Stillinger-Weber (force field) predicts that trigonal ZnHg3S2Te2 (space group No. 156) (+2.4% biaxial strain in the (0001) plane) has a cell volume per atom of 28.5 Å³ per atom.

SevenNet-0 (machine-learned potential) predicts that tetragonal Ni2PtRuGe2 (space group No. 99) has a cell volume per atom of 13.5 Å³ per atom.

PBEsol predicts that NpOSe (space group P4/nmm) (+0.8% uniaxial strain along [100]) has a cell volume per atom of 16.7 Å³ per atom. In the lab, unstrained NpOSe (P4/nmm) shows a volume of 17.31 Å³/atom (100 K, diffraction).

PBEsol gives monoclinic Cu2GeSeS2 (space group No. 9) a cell volume per atom of 18.9 Å³ per atom.

PBEsol predicts that orthorhombic Al2Os3Cr (space group No. 65) has a cell volume per atom of 13.2 Å³ per atom.

PBEsol+D3(BJ) gives hexagonal CdMgSe2 (space group No. 187) a cell volume per atom of 24.8 Å³ per atom.

MACE-MPA-0 (machine-learned potential) gives orthorhombic NiPt2Pd3Fe2 (space group No. 38) (-3% uniaxial strain along [010]) a cell volume per atom of 14.1 Å³ per atom.

PBEsol predicts that tetragonal Al5Pt2Ir3 (space group No. 123) (+2% biaxial strain in the (001) plane) has a cell volume per atom of 13.8 Å³ per atom.

rev-vdW-DF2 predicts that tetragonal Sc2K2As2O (space group No. 139) has a cell volume per atom of 22.8 Å³ per atom.

WC gives cubic Ag2O (silver oxide) (space group No. 227) a cell volume per atom of 34.3 Å³ per atom. In experiments on Ag2O (Pn-3m), the volume is 17.98 Å³/atom (diffraction).

r²SCAN gives orthorhombic AlCuAgCo (space group No. 47) (remark: doubtful: a missing or small moment may come from starting with too little spin, or none) a cell volume per atom of 13.0 Å³ per atom.

PBEsol gives trigonal SnCo3Fe2 (space group No. 164) a cell volume per atom of 12.2 Å³ per atom.

r²SCAN gives YLuTi2O7 (space group C2) a cell volume per atom of 14.5 Å³ per atom.

HSEsol gives tetragonal Sn2AuPt9 (space group No. 123) (+2% biaxial strain in the (001) plane) a cell volume per atom of 15.7 Å³ per atom.

PBEsol predicts that tetragonal AuPd5 (space group No. 123) has a cell volume per atom of 14.9 Å³ per atom.

HISS predicts that cubic InNi2U (space group No. 225) has a cell volume per atom of 17.2 Å³ per atom.